First-principles data

At the r2SCAN+rVV10 level, Br_S (site 3 of 4) in WMoS4 (#164) (substituted fraction x = 1/32) shows a calculated maximum gap around the Fermi energy of 0.690 eV and a calculated HOMO-LUMO energy gap ΔE_HL of 0.000 eV. In the lab, undoped WMoS4 (alloy, P63/mmc) shows a band gap of 1.4 eV (photoluminescence at ambient conditions).
At the DFT (LDA) level, Cl substituting for S (site 2 of 3) in a sheet of Ge2S3Se (1 in 18) shows a calculated HOMO-LUMO energy gap ΔE_HL of 0.000 eV.
According to AM05, KRbY2Cd2As4 (#8) has a harmonic mean of the directional hole effective masses of 0.386 m₀.
According to DFT-PBE, a (11-20) slab of LiNbO3-type LiTaO3 (film thickness 7.8 Å) has a VBM depth below vacuum of 6.99 eV.
According to DFT (LDA), a (001) slab of NiAl2 (#71) (film thickness 16.0 Å) (remark: doubtful: it includes the strain energy of another functional's geometry) has a surface formation energy of 1.98 J m⁻².
According to DFT (LDA), Ca4SiI2Br2 (#111) (remark: doubtful: the cell and its end members may not have kept one structure) has an energy relative to the composition-weighted average of Ca4SiBr4 and Ca4SiI4 in their P-43m forms of -1.108 meV per atom.
According to PET-OMat-S+D3(BJ) (machine-learned potential), an atomically thin sheet of BiSbSTe2 (#160) (1 layer thick) has a formation energy from the elements of -0.13 eV per atom.
According to DFT-PBEsol, MoB-type WB has a mean atomic volume of 10.3 A^3/atom. In the lab, it shows a volume of 10.27 Å³/atom (diffraction).